| Crystal | Space group | System | Theory | Remark | Result | measured |
|---|---|---|---|---|---|---|
| SnHfS4 | Cmmm | - | DFT-PBEsol | - | volume 22.5 Å^3/atom | - |
| VHfO4 | P-421m | - | SevenNet-l3i5 (machine-learned potential) | without LO-TO splitting | highest optical phonon frequency at Γ 769 cm-1 | - |
| YInP2 | P4/mmm | - | DFT-PBEsol | - | E_form -0.75 eV atom⁻¹ | - |
| WMg6TeO12 | R-3 | - | SevenNet-l3i5 (machine-learned potential) | - | second-order elastic constant C44 68.27 GPa; Poisson's ratio ν_H in the Hill approximation 0.295; aggregate compressional wave velocity V_P 6.511 km s⁻¹; v_t (polycrystal) 3.509 km s⁻¹; Θ_D (elastic) 517.7 K | - |
| ZrHfO4 | P-4m2 | at 12 GPa | DFT-PBEsol | - | lowest zone-center optical phonon frequency (negative if imaginary) 135.1 cm-1 | - |
| Zr4S5Se3 | - | 2D sheet, +1.6% biaxial strain in its plane | DFT-PBEsol | - | orientationally averaged effective hole mass (harmonic average) 0.217 m_0; energy difference ΔE with respect to the unstrained lattice 5.149 meV atom⁻¹; mean in-plane stress (σ_xx + σ_yy)/2 (negative in compression) 1.328 N/m | - |
| GeSiO4 | Cmmm | +2% biaxial strain in the (001) plane | rigid-ion Morse (force field) | without LO-TO splitting | highest optical phonon frequency at Γ 973 cm-1 | - |
| C14 Laves phase Fe2Ti | P63/mmc | +1% biaxial strain in the (11-20) plane | DFT-PBEsol | - | volume 11.9 Å^3/atom | unstrained Fe2Ti (P63/mmc): volume = 13.00 Å³/atom (diffraction) |
| Ga4AlP5 | Imm2 | -1% biaxial strain in the (010) plane | DFT-PBE | - | orientationally averaged effective hole mass (harmonic average) 0.238 m_0; energy difference ΔE with respect to the unstrained lattice 2.391 meV atom⁻¹; direction-averaged in-plane stress σ_ip (positive for tension) -1.757 GPa | - |
| YF3 | Pnma | +3% biaxial strain in the (001) plane | HSE06@PBE | - | theoretical E_gap 9.98 eV | - |
| face-centered cubic Ni | - | - | DFT-PBEsol | - | density of states within about 0.2 eV of the Fermi energy 1.627 states/eV per atom; Fermi velocity averaged over the Fermi surface 2.962 10⁵ m/s; spin polarisation in the vicinity of the Fermi level -79.63 %; G_VRH 109.8 GPa; Young's modulus (Voigt–Reuss–Hill average) 284.1 GPa; second-order elastic constant C11 320.9 GPa | shear modulus = 79 GPa (fcc, commercial purity), Young's modulus = 214 GPa (fcc), C11 = 246.5 GPa (single crystal, 293 K, adiabatic) |
| Ni5Co6Ru3 | P3m1 | - | DFT-PBE | doubtful: it includes the strain energy of another functional's geometry | E_form 0.11 eV atom⁻¹ | - |
| A15 Nb3Sb | - | - | PET-OMat-S (machine-learned potential) | - | volume 18.8 Å^3/atom | volume = 18.19 Å³/atom (diffraction) |
| tetragonal perovskite TiBaO3 | - | +3% biaxial strain in the (100) plane | SevenNet-0 (machine-learned potential) | - | energy difference ΔE with respect to the unstrained lattice 11.73 meV atom⁻¹; direction-averaged in-plane stress σ_ip (positive for tension) 4.236 GPa | - |
| Ga2ZnNi | P-3m1 | - | AM05 | - | Fermi-level density of states 0.494 states/eV per atom; Fermi velocity averaged over the Fermi surface 8.132 10⁵ m/s | - |
| SnV2O5 | Cmc21 | - | PBE+U | - | E_form -2.24 eV atom⁻¹ | - |
| CdPt3O6 | Cmmm | - | HSE06@PBE | - | theoretical E_gap 1.13 eV | - |
| WSe2 | R3m | on the lattice of WS2 | HSE06@PBE | - | theoretical E_gap 1.05 eV | unstrained WSe2 (layer-type, P63/mmc): band gap = 1.2 eV |
| Al2GaIn3N6 | Cm | - | DFT-r2SCAN | - | CBM effective mass 0.15 m_0 | - |
| InAlO3 | R3m | -2.25% biaxial strain in the (10-10) plane | MACE-MPA-0 (machine-learned potential) | without LO-TO splitting | highest optical phonon frequency at Γ 654 cm-1 | - |
| wurtzite GaN | P63mc | +1% biaxial strain in the (0001) plane, other dimensions held | DFT-r2SCAN | - | theoretical E_gap 2.16 eV | unstrained GaN (2H, P63mc): band gap = 3.4 eV |
| Sc2Ge2Se5 | P-3m1 | - | rVV10 | - | second-order elastic constant C13 22.03 GPa; second-order elastic constant C33 60.60 GPa; second-order elastic constant C44 15.01 GPa | - |
| Ti3HfSi4 | Pmmm | - | DFT-PBE | - | volume 15.4 Å^3/atom | - |
| GeSi2O6 | C2 | - | SevenNet-l3i5 (machine-learned potential) | - | volume 13.6 Å^3/atom | - |
| AlGaYN3 | Cm | - | mBJ | - | orientationally averaged effective hole mass (harmonic average) 1.317 m_0 | - |
| Mg3Sb2 | Pn-3m | - | MACE-MPA-0 (machine-learned potential) | - | volume 29.9 Å^3/atom | Mg3Sb2 (P-3m1): volume = 26.18 Å³/atom (diffraction) |
| WTiC | P3m1 | at 5 GPa | PET-MAD-S 1.6 (machine-learned potential) | - | lowest zone-center optical phonon frequency (negative if imaginary) 177.6 cm-1 | - |
| CaCuP | P63/mmc | -0.75% biaxial strain in the (0001) plane | DFT-r2SCAN | - | out-of-plane strain normal to (0001) 0.567 % | - |
| AlNbHfC | P-3m1 | -1.5% uniaxial strain along [0001] | DFT-PBE | - | density of states within about 0.2 eV of the Fermi energy 0.321 states/eV per atom; energy difference ΔE with respect to the unstrained lattice 2.629 meV atom⁻¹; tension-positive uniaxial stress -3.601 GPa | - |
| Ge2SiC | P-6m2 | - | MS2 | doubtful: it includes the strain energy of another functional's geometry | E_form 1.41 eV atom⁻¹ | - |
| Al5Cu2NiCo2 | P4mm | +1.5% biaxial strain in the (001) plane | DFT (LDA) | - | theoretical E_gap 0.00 eV | - |
| Pt3Ru5 | P-6m2 | - | DFT-PBEsol | - | theoretical E_gap 0.00 eV | - |